r2SCAN+SOC gives Cu₂GeS₃ (space group Imm2) (-2.25% [010] uniaxial strain) a computed band gap of 0.00 eV. Measurements on unstrained Cu2GeS3 (Cc) find a band gap of 1.65 eV (powder, 295 K, quantum-efficiency edge).

HSE06+D3(BJ) gives the indium selenide In₂Se₃ (space group Cm) a computed band gap of 1.04 eV. As measured, In2Se3 (phase not stated) has a band gap of 1.3 eV (indirect, bulk).

DD-r2SCANH predicts that the calcium bismuth oxide Ca₄Bi₆O₁₃ (space group Amm2) (pressurized to 20 GPa) has a computed band gap of 3.14 eV. Measurements on Ca4Bi6O13 (Amm2) at ambient pressure find a band gap of 2.82 eV (powder, diffuse reflectance).

HSE06 gives TiSi₂C₃ (space group P3m1) ((101̄0) biaxial strain, ε∥ = +1%, ε⊥ = 0) a computed band gap of 1.85 eV.

LDA gives the zirconium palladium arsenide Zr₃Pd₄As₄ (space group I4̄2m) a computed band gap of 0.58 eV.

PBEsol predicts that intermetallic Co₂NiAl₃ (space group P4/mmm) (in the unit cell of Co₂PtAl₃) has a computed band gap of 0.00 eV.

HISS+SOC predicts that intermetallic Au₃Cu₅ (space group Cmmm) ((001) in-plane biaxial strain of -2.4%) has a computed band gap of 0.00 eV.

TASK predicts that InGa3SbAs3 (space group Amm2) (at 0.5 GPa) has a computed band gap of 0.87 eV.

GW (G0W0 from HSE06) predicts that SiZr2TiO8 (space group Cmm2) has a computed band gap of 4.41 eV.

DD-r2SCANH gives Sr₂TaNO₃ (space group Cmcm) a computed band gap of 2.62 eV.

HSE06 predicts that the magnesium zinc scandium oxide MgZn₂Sc₂O₆ (space group R3m) has a computed band gap of 4.26 eV.

r2SCAN gives Pd3NiZn2 (space group P4/mmm) a computed band gap of 0.00 eV.

LDA gives ZrTaSnS6 (space group P3m1) (at 3 GPa) a computed band gap of 0.00 eV.

LDA predicts that WSCl4 (space group P-1) has a computed band gap of 1.68 eV.

HISS+SOC predicts that NbSbP₂O₁₀ (space group P4mm) ((001) in-plane biaxial strain of -0.8%) has a computed band gap of 4.52 eV.

LDA predicts that GePbS4 (space group I-4) has a computed band gap of 1.04 eV.

HSE12 predicts that SiSe2 (space group I-42d) has a computed band gap of 3.72 eV. Experimentally, SiSe2 (phase not stated) has a band gap of 2.4 eV.

AM05 predicts that Nb2AuC (space group R-3m) (+1% biaxial strain in the (10-10) plane) has a computed band gap of 0.00 eV.

DD-r2SCANH gives the cesium barium zinc selenide Cs₂BaZn₂Se₄ (space group C2/m) a computed band gap of 3.40 eV.

LAK gives RbCsMgBrCl3 (space group I4mm) (+1% biaxial strain in the (001) plane) a computed band gap of 5.28 eV.

HSE06 predicts that Ba2AlNbO6 (space group Pmmm) (on the lattice of Pb2AlNbO6) has a computed band gap of 1.72 eV.

rev-vdW-DF2 predicts that 2H-SnS2 (space group P-3m1) (+1.5% shear strain between [11-20] and [1-100]) has a computed band gap of 1.07 eV. When unstrained SnS2 (P-3m1) is measured, the band gap is 2.2 eV (298 K, direct).

HSE06 gives KMg4Bi3 (space group P4/mmm) a computed band gap of 0.79 eV.

PBEsol+DMFT predicts that Nb2Mo2CN3 (space group P3m1) has a computed band gap of 0.00 eV.